Simulation summary

According to HSE06 hybrid DFT, the (010) surface of Cs2PbSn2Te4 [C2/m] (8.8 Å film) has a calculated smallest valence-to-conduction band gap at the same k-point of 1.559 eV.

At the DFT-LDA level, a neutral Cu interstitial in MoZnInF6 [P312] (27-atom cell) shows a net μ_spin per cell of 8.064 μB and a largest atomic spin magnetic moment of 2.456 μB.

According to r2SCAN meta-GGA, a substitutional Pb impurity at the Al site (site 3 of 3) in Al6Ru [Cmcm] (substitution level 1/24) has a density of states within about 0.4 eV of the Fermi energy of 0.273 states/eV per atom.

At the DFT (PBEsol) level, a neutral interstitial H atom in WC-type ZrSe (cell size N_atoms = 54) shows a density of states within about 0.4 eV of the Fermi energy of 0.219 states/eV per atom.

According to HSE06 hybrid DFT, a substitutional Cs impurity at the K site in MnAuK2Br6 [P-1] (substitution level 1/6) has a substitution energy of -0.25 eV.

At the DFT (PBEsol) level, a (110)-oriented surface of PdNbZr2 [P4/mmm] (9.5 Å slab) shows a density of states within about 0.2 eV of the Fermi energy of 1.276 states/eV per atom.

At the DFT (PBEsol) level, Ti at a substitutional site in rhombohedral Sb (substitution level 1/32) shows a substitution energy of 0.71 eV.

According to HSE06 hybrid DFT, GaAgNaBO4 [I-4] has an enthalpy of formation of -1.77 eV/atom.

According to N12, a (110)-oriented surface of Ga2MnO4 [C2/m] (11.5 Å slab) (remark: not the ground state; doubtful: it includes the strain energy of another functional's geometry) has a surface energy of 0.84 J/m².

According to HSE06 hybrid DFT, a neutral Ca vacancy (8-fold site) in Ca2PtGe2 [C2/m] (30-atom cell) has a density of states within about 0.4 eV of the Fermi energy of 0.370 states/eV per atom.

At the PET-OMAD-S (machine-learned potential) level, a substitutional Sc impurity at the Nb site in NbO [Pm-3m] (substitution level 1/12) shows a substitution energy of -1.41 eV.

According to HSE06 hybrid DFT, a neutral Rh vacancy in CaRh2GaGe [I4mm] (25-atom cell, from the pure elements) (remark: doubtful: it includes the strain energy of another functional's geometry) has a defect formation enthalpy ΔH_f of 2.47 eV.

According to r²SCAN+SOC, a (001)-oriented surface of ZnCuPd3 [Cmcm] (4.0 Å slab) has a density of states within about 0.2 eV of the Fermi energy of 0.598 states/eV per atom.

At the HSE06 hybrid DFT level, a substitutional Ti impurity at the Sc site (site 1 of 2) in Sc4Y3LaO12 [Pm] (substitution level 1/8) shows a calculated largest gap near E_F of 3.068 eV, a calculated highest occupied to lowest unoccupied eigenvalue gap of 2.529 eV, a net μ_spin per cell of 1 μB and a largest atomic spin magnetic moment of 0.731 μB.

According to r2SCAN meta-GGA, BiCdRbBr2Cl4 [C2] has an atomic volume of 35.0 Å³ per atom.

At the PBEsol+DMFT level, MnB2 [C2/m] shows a calculated bandgap energy of 0.00 eV. Experimentally, MnB2 (P6/mmm) has a band gap of 0 eV (a metal, no gap).

According to DFT (PBEsol), a substitutional Se impurity at the Cl site (site 2 of 3) in RbCl3 [P-1] (substitution level 1/18) has a net μ_spin per cell of 1 μB and a largest atomic spin magnetic moment of 0.434 μB.

According to DFT (PBEsol), the neutral Ni vacancy in Ni2NpSi2 [I4/mmm] (cell size N_atoms = 40) has a density of states within about 0.4 eV of the Fermi energy of 1.685 states/eV per atom, a net μ_spin per cell of 0.000 μB and a largest atomic spin magnetic moment of 3.190 μB.

At the DFT (PBEsol) level, a (010)-oriented surface of Zn2CdS3 [Cc] (11.7 Å slab) shows an electron affinity (EA) of 4.01 eV.

At the PBEsol0 level, a substitutional Ni impurity at the Sn site in stannite SnCdCu2Se4 (substitution level 1/4) (remark: doubtful: the moment doesn't fit the electron count, so bands are partly filled on this k-mesh) shows a calculated largest gap near E_F of 0.259 eV, a calculated highest occupied to lowest unoccupied eigenvalue gap of 0.000 eV, a net μ_spin per cell of 1.75 μB and a largest atomic spin magnetic moment of 1.379 μB. In experiments on undoped SnCdCu2Se4 (I-42m), the band gap is 0.98 eV.

At the r2SCAN meta-GGA level, the neutral Sb vacancy (7-fold site) in Ba7Sb4O [C2/m] (cell size N_atoms = 36) shows a net μ_spin per cell of 1 μB and a largest atomic spin magnetic moment of 0.051 μB.

At the SG4 level, AlZn4Au3Y2 [C222] shows a density of states within about 0.4 eV of the Fermi energy of 0.470 states/eV per atom.

At the mBEEF level, a substitutional Al impurity at the Ti site in SnTiS4 [P-3m1] (with 12.5% aluminum) shows a largest atomic spin magnetic moment of 0.086 μB.

At the r²SCAN+rVV10 level, a (001)-oriented surface of CrScO3 [Pnma] (10.0 Å slab) (remark: not the ground state) shows a largest atomic spin magnetic moment of 2.512 μB.

According to r2SCAN meta-GGA, Ni2Re3Mn3Y4Si8 [I-42m] has a magnetization M of 0.53 μ_B/atom.

At the DFT-LDA level, MoW2ZrS8 [Pmm2] shows a calculated bandgap energy of 0.00 eV.

At the HSE06 hybrid DFT level, a two-dimensional crystal of PtVSe4 (remark: doubtful) shows an electron affinity (EA) of 4.54 eV.

At the HSE06 hybrid DFT level, the (010) surface of LiMnF4 [P21/c] (9.3 Å film) shows a surface energy of 0.33 J/m².

At the r2SCAN meta-GGA level, neutral Si on the Mo site in MoSiC2 [P-4m2] (32-atom supercell, elemental reference states) shows a defect formation enthalpy ΔH_f of -1.79 eV.

At the HISS level, a (100)-oriented surface of Zn3BeTe4 [I-42m] (11.9 Å slab) shows a calculated bandgap energy of 1.92 eV.

According to SevenNet-l3i5 (machine-learned potential), a substitutional Bi impurity at the Mn site in Al12Mn [Im-3] (substitution level 1/4) has a substitution energy of 4.16 eV.

According to PET-OMat-S (machine-learned potential), CuBSSe [I2_12_12_1] has a shear modulus (VRH average) of 54.73 GPa, a VRH Young's modulus of 138.6 GPa, a VRH Poisson's ratio of 0.266, a longitudinal wave speed c_L in a polycrystal of 5.903 km/s, a polycrystalline transverse sound velocity of 3.332 km/s and a Debye temperature (elastic) of 441.5 K.